DFT results

With GGA-PBE, we obtain for MgYGaO$_{4}$ (I4mm) (remark: doubtful) a direction-averaged hole mass m$_{h}$ (harmonic mean) of 1.443 mₑ.
With HSE06@PBE, we obtain for InAlO3 (Cc) (+3% uniaxial strain along [010], other dimensions held) a theoretical smallest direct gap of 3.790 eV.
Calculations on CsCl-type CsAu (Pm-3m) (at 8 GPa) with B3LYP yield a theoretical smallest direct gap of 1.408 eV.
Calculations on MgTl$_{2}$As$_{2}$ (R$\bar{3}$m) with r²SCAN yield an atomic volume of 27 Å^3/atom.
Calculations on HfVW$_{2}$Si$_{4}$ (Pmm2) with PET-OMat-S (machine-learned potential) yield an atomic volume of 15 Å^3/atom.
With WC, we obtain for PbLa$_{2}$TiO$_{6}$ (R$\bar{3}$) (at 4.5 GPa) a theoretical E$_{gap}$ of 2.0 eV.
Calculations on Li2GaAlO4 (C2/m) (+2% biaxial strain in the (001) plane) with PBE+D3 yield an effective mass of electrons of 0.45 mₑ.
Calculations on ZrAgSi$_{2}$ (P4/nmm) with GGA-PBE yield an atomic volume of 17 Å^3/atom.
With rVV10, we obtain for PdAg$_{2}$Sn (Fm$\bar{3}$m) an atomic volume of 19 Å^3/atom.
With LDA, we obtain for Pb$_{4}$S$_{3}$Te (Cc) (P1 atomic arrangement with 42% mixed pairs) an atomic volume of 27 Å^3/atom.
As measured, unstrained ZnO (P63mc) has a highest zone-centre phonon of 551.7 cm⁻¹ (single crystal, 10 K, inelastic neutron scattering). Calculations on wurtzite ZnO (P63mc) (-1.2% uniaxial strain along [0001]) with r²SCAN (remark: without LO-TO splitting) yield a highest phonon wavenumber at q = 0 (without LO–TO splitting) of 545 cm⁻¹.
With GGA-PBEsol, we obtain for GeSi7C8 (Cm) a formation energy per atom of -0.2 eV/atom.